{"formula": "beta-gallium(II) sulfide", "xc": "HSE06@PBE", "computed band gap [eV]": 2.3, "measured": "band gap = 2.5 eV"}
{"formula": "In₂SeS", "sg": "P3m1, No. 156", "case": "ultrathin sheet, layer count 2", "xc": "optB88-vdW", "cleavage energy [J/m²]": 0.3}
{"formula": "rhombohedral LaAlO3", "sg": "R-3c", "xc": "r²SCAN+D4", "computed largest gap near EF [eV]": 4.517, "computed ε(lowest unoccupied) − ε(highest occupied) [eV]": 4.517, "measured": "band gap = 5.6 eV (single crystal, optical measurement)"}
{"formula": "Al2CS", "sg": "P3m1", "xc": "MACE-MPA-0+D3(BJ) (machine-learned potential)", "average volume per atom [Å³ per atom]": 15}
{"formula": "Ti₅Nb", "sg": "Cm, No. 8", "case": "(010) slab, 7.1 Å thin film", "xc": "r2SCAN", "WF [eV]": 3.3}
{"formula": "CoNiAl2", "sg": "P21", "case": "(001) surface, 4.6 Å film", "xc": "PET-OMat-S (machine-learned potential)", "surface formation energy [J/m²]": 1.8}
{"formula": "Mg₆Zn₂Te₇Se", "sg": "Imm2, No. 44", "xc": "r2SCAN", "average electron effective mass [m0]": 0.77}
{"formula": "YInSc₃AlN₆", "sg": "Cm, No. 8", "xc": "PBE", "average electron effective mass [m0]": 0.39}
{"formula": "HfTa3", "sg": "Cmmm", "case": "(010) surface, 4.7 Å film", "xc": "PBEsol", "surface formation energy [J/m²]": 2.3}
{"formula": "rock-salt strontium telluride", "xc": "AM05", "computed largest gap near EF [eV]": 1.724, "computed ε(lowest unoccupied) − ε(highest occupied) [eV]": 1.724, "measured": "smallest direct gap = 3.6 eV (optical spectroscopy)"}
{"formula": "In2Ga3As5", "sg": "Cm", "case": "(010) surface, 8.2 Å film", "xc": "HSE06", "VBM depth below vacuum [eV]": 5.4}
{"formula": "YVAl₆", "sg": "I4mm, No. 107", "xc": "LDA", "remark": "doubtful: it includes the strain energy of another functional's geometry", "ΔEf [eV per atom]": -0.3}
{"formula": "AlAs", "sg": "I-4m2", "case": "neutral As vacancy, under +1.5% of biaxial strain in the (001) plane, 32-atom cell", "xc": "PBE", "net μ_spin per cell [Bohr magnetons]": 0.981, "max. atomic spin moment ms [Bohr magnetons]": 0.038}
{"formula": "GeSiCSn", "sg": "R3m, No. 160", "case": "(11-20) slab, 3.7 Å thin film", "xc": "PBE", "electron affinity (EA) [eV]": 4.0}
{"formula": "CoNi₂Al₃", "sg": "P-3m1, No. 164", "case": "(10-10) slab, 10.5 Å thin film", "xc": "r2SCAN", "remark": "doubtful: it includes the strain energy of another functional's geometry", "surface formation energy [J/m²]": 2.2}
{"formula": "bulk Janus 3R-MoSSe", "case": "ultrathin sheet, layer count 2", "xc": "LDA", "computed lowest direct bandgap [eV]": 1.160}
{"formula": "silver indium telluride", "sg": "R3m, No. 160", "case": "(11-20) slab, 8.8 Å thin film", "xc": "PBEsol", "VBM depth below vacuum [eV]": 4.6}
{"formula": "Li₂TaNbO₆", "sg": "Amm2, No. 38", "case": "(010) slab, 6.6 Å thin film", "xc": "PBE", "surface formation energy [J/m²]": 0.1}
{"formula": "Ni₄InSb", "sg": "P-6m2, No. 187", "case": "(11-20) slab, 6.3 Å thin film", "xc": "LDA", "N(E) within ~0.2 eV of EF [states/eV per atom]": 0.839}
{"formula": "Pt₂S₂SeTe", "sg": "Pm, No. 6", "case": "iodine atom occupying a tellurium lattice site (I_Te), sublattice concentration 1/4", "xc": "r²SCAN+rVV10", "remark": "doubtful: it includes the strain energy of another functional's geometry", "substitution energy E_sub [eV]": 0.5}
{"formula": "Hf₂Ni₂Al", "sg": "P4/mbm, No. 127", "case": "(100) slab, 7.0 Å thin film", "xc": "LDA", "computed band gap [eV]": 0.0}
{"formula": "orthorhombic palladium monosilicide", "case": "(010) slab, 3.5 Å thin film", "xc": "PET-OMAD-S (machine-learned potential)", "surface formation energy [J/m²]": 1.5}
{"formula": "boron nitride", "sg": "Fmm2, No. 42", "case": "ultrathin sheet, layer count 3", "xc": "HSE06@PBE", "VBM depth below vacuum [eV]": 6.5}
{"formula": "KNaNiF₆", "sg": "F-43m, No. 216", "xc": "PBE+U", "average volume per atom [Å³ per atom]": 14}
{"formula": "Mg₂HfTiO₆", "sg": "P4/mmm, No. 123", "xc": "PBEsol", "G_Hill [GPa]": 84.66, "E_VRH [GPa]": 220.5, "c11 [GPa]": 294.6, "c12 [GPa]": 174.7, "c13 [GPa]": 90.28, "c33 [GPa]": 371.5}
{"formula": "PdNi", "sg": "R-3m, No. 166", "case": "(10-10) slab, 6.2 Å thin film", "xc": "PBE", "N(E) within ~0.2 eV of EF [states/eV per atom]": 1.583, "spin polarization ratio near the Fermi energy [%]": -74.77, "max. atomic spin moment ms [Bohr magnetons]": 0.876}
{"formula": "body-centered cubic niobium", "case": "(110) slab, 11.7 Å thin film", "xc": "SevenNet-0 (machine-learned potential)", "surface formation energy [J/m²]": 2.4, "measured": "Nb (Im-3m): mean surface energy = 2.1 J/m² (high temperature, near melting point)"}
{"formula": "InAl₂PAs₂", "sg": "Cm, No. 8", "xc": "PBEsol", "remark": "without LO-TO splitting", "highest optical phonon frequency at Γ [1/cm]": 411}
{"formula": "MoAl₅", "sg": "P-1, No. 2", "case": "neutral aluminum vacancy defect (Vac_Al) (next to 9 Al and 3 Mo), periodic cell with 36 atoms", "xc": "r2SCAN", "mean outward relaxation of the nearest neighbours around the defect [Å]": -0.035, "largest displacement of a host atom [Å]": 0.127}
{"formula": "YSc₅N₆", "sg": "C2/m, No. 12", "xc": "PET-OMat-S (machine-learned potential)", "bulk modulus K [GPa]": 184}
{"formula": "D024 TiPd₃", "sg": "P6₃/mmc, No. 194", "case": "(0001) slab, 6.8 Å thin film", "xc": "PBE", "mean NN distance [Å]": 2.674, "distance between the top and bottom atomic planes of the slab [Å]": 4.514, "shortest interatomic distance [Å]": 2.610}
{"formula": "NaLuO₂", "sg": "I4₁/amd, No. 141", "xc": "MACE-MPA-0 (machine-learned potential)", "c44 [GPa]": 67.91, "ν_VRH": 0.232, "polycrystalline longitudinal sound velocity [km s⁻¹]": 5.072, "isotropic aggregate VS [km s⁻¹]": 2.995, "θD from the mean sound velocity [K]": 420.1}